Calculated properties

PET-OMAD-S (machine-learned potential) run on wurtzite InN finished: elastic constant C44 = 42.76 GPa, Poisson's ratio (Hill average) = 0.333, Vickers hardness (empirical estimate) = 7.323 GPa, longitudinal speed of sound in a polycrystal = 5.305 km/s, transverse speed of sound in a polycrystal = 2.654 km/s, elastic Debye temperature = 355.2 K; vs measured: Vickers hardness = 11.2 GPa, Debye temperature = 660 K (calorimetric, fit over narrow temperature range, heat capacity Debye fit); InN (P63mc): C44 = 55 GPa (film, grazing-incidence inelastic x-ray scattering)
SevenNet-0 (machine-learned potential) run on Ta₂YCs₂O₈ in P4/mmm finished: elastic constant C44 = 3.24 GPa, Poisson's ratio (Hill average) = 0.340
PET-OMAD-S (machine-learned potential) run on HfNbN2 in P-6m2 finished: elastic constant C44 = 127.3 GPa, Poisson's ratio (Hill average) = 0.277, longitudinal speed of sound in a polycrystal = 6.271 km/s, transverse speed of sound in a polycrystal = 3.485 km/s, elastic Debye temperature = 521.5 K
PET-OMAD-S (machine-learned potential) run on Sc₃Ge₂Cl in P3̄m1 finished: elastic constant C44 = 27.08 GPa